Formula; Symmetry; System; Theory; Remark; Result; expt.
Ge11Si4Sn; Pm, No. 6; +2% biaxial strain in the (010) plane, other dimensions held; PBE; -; "energy relative to the unstrained cell 9.045 meV/atom; mean in-plane stress, positive in tension 2.907 GPa"; -
GeHfO8SiZr; I-4, No. 82; -; PBE; -; formation energy -2.83 eV per atom; -
4H-CSi; -; -; WC; -; volume 10.4 Å³ per atom; CSi (R3m): volume = 10.33 Å³/atom (diffraction)
GaAlAsP; Cm; +1.5% uniaxial strain along [100]; LAK; -; hole mass (harmonic mean over directions) 0.288 m_e; -
rutile O2Ti; -; -; PET-MAD-S 1.6 (machine-learned potential); -; "elastic constant C44 122.2 GPa; Poisson's ratio (Hill average) 0.270; longitudinal speed of sound in a polycrystal 9.378 km/s; transverse speed of sound in a polycrystal 5.268 km/s; elastic Debye temperature 799.5 K"; C44 = 125 GPa (rutile, single crystal, 293 K), Poisson's ratio = 0.28 (296 K, purity 99.6%, sample density 4.01 g/cm3), longitudinal speed of sound = 9.21 km/s (rutile, isotropic polycrystalline average), transverse speed of sound = 5.4 km/s (rutile, single crystal), Debye temperature = 758 K (rutile, single crystal, calorimetric, low-temperature limit, helium range)
cubic perovskite RbZnF3; Pm-3m; +2% biaxial strain in the (110) plane, other dimensions held; PBE+D3; doubtful; hole mass (harmonic mean over directions) 1.232 m_e; -
intermetallic CoPtNi2; P2/m, No. 10; -; SevenNet-0 (machine-learned potential); -; "shear modulus (Hill average) 68.37 GPa; Young's modulus (Hill average) 187.3 GPa; Poisson's ratio (Hill average) 0.370; longitudinal speed of sound in a polycrystal 5.128 km/s; transverse speed of sound in a polycrystal 2.331 km/s; elastic Debye temperature 339.4 K"; -
Li2TaNbO6; R-3; +1.5% biaxial strain in the (0001) plane; PBE0@PBE; -; theoretical smallest direct gap 5.515 eV; -
AsNb2P2Ta; Cm, No. 8; +2% uniaxial strain along [100]; PBE; -; "longest distance from Ta to its first shell of neighbours 2.647 Å; mean transverse strain -0.539 %"; -
VMoO5 (vanadium molybdenum oxide); I4mm, No. 107; -; r2SCAN; -; theoretical band gap 0.00 eV; VMoO5 (P4/n): band gap = 1.6 eV (photoacoustic spectroscopy)
TaMoCo6; P4/mmm; -; PBE; -; "lattice constant a 3.615 Å; lattice constant c 7.233 Å; density 11.08 g/cm³; mean distance to the nearest neighbour 2.531 Å"; -
BrNNb; Pmn21, No. 31; +0.5% uniaxial strain along [100]; r²SCAN+D3(BJ); -; "density of states within about 0.2 eV of the Fermi level 0.423 states/eV per atom; energy relative to the unstrained cell 0.278 meV/atom; uniaxial stress, positive in tension 0.737 GPa"; -
CdS2Te2Zn3; Cmm2, No. 35; +1.5% uniaxial strain along [001]; PBEsol; -; "hole mass (harmonic mean over directions) 0.210 m_e; energy relative to the unstrained cell 0.621 meV/atom; uniaxial stress, positive in tension 0.674 GPa"; -
K2Se (potassium selenide); Fm-3m, No. 225; on the lattice of K2Te; HSE06@PBE; -; theoretical band gap 2.49 eV; -
Heusler Co2FeGe; Fm-3m, No. 225; -; PET-OMat-S (machine-learned potential); -; formation energy -0.17 eV per atom; formation enthalpy = -46.39 kJ/mol (powder, 298 K, high-temperature direct synthesis calorimetry)
AlF3 (aluminum fluoride); Pm-3m, No. 221; +2% biaxial strain in the (001) plane, other dimensions held; GW (G0W0 from PBE); -; theoretical band gap 12.07 eV; unstrained AlF3 (R-3c): band gap = 11.0 eV (approximate value)
TaVO5 (tantalum vanadium oxide); P21/m, No. 11; -; PBE; -; mean electron effective mass 2.38 electron masses; -
MgZn2O3 (magnesium zinc oxide); Cmc21, No. 36; Cmc21 order with 56% unlike pairs; PBEsol; doubtful: it includes the strain energy of another functional's geometry; energy relative to the Cmc21 order with 33% unlike pairs -2.668 meV/atom; -
Hf2ZrTiS8; P2/m; +3% uniaxial strain along [010]; PET-OMat-S+D3(BJ) (machine-learned potential); without LO-TO splitting; highest zone-center phonon frequency 342 cm⁻¹; -
Ga2AlP3; I-4m2; -; PET-MAD-S 1.6 (machine-learned potential); -; bulk modulus 79 GPa; -
BaAl2ZrO6 (barium aluminum zirconium oxide); R32, No. 155; at 2 GPa; PBE; -; "lattice constant a 5.382 Å; lattice constant c 13.25 Å; density 5.674 g/cm³; mean distance to the nearest neighbour 2.009 Å; shortest distance from Zr to its first shell of neighbours 2.073 Å; longest distance from Zr to its first shell of neighbours 2.073 Å"; -
MgCuO2 (magnesium copper oxide); P4/nmm, No. 129; -; PBE; doubtful: it includes the strain energy of another functional's geometry; formation energy -1.22 eV per atom; -
intermetallic AgIn; C2/m, No. 12; -; r2SCAN; -; "lattice constant a 4.988 Å; lattice constant b 3.688 Å; lattice constant c 4.860 Å; density 8.764 g/cm³; mean distance to the nearest neighbour 2.850 Å; β of the conventional cell 109.3 °"; -
4H-Si; P63/mmc; -; GFN1-xTB (tight binding); without LO-TO splitting; highest zone-center phonon frequency 439 cm⁻¹; Si (Fd-3m): highest zone-centre phonon = 520 cm⁻¹ (Raman scattering)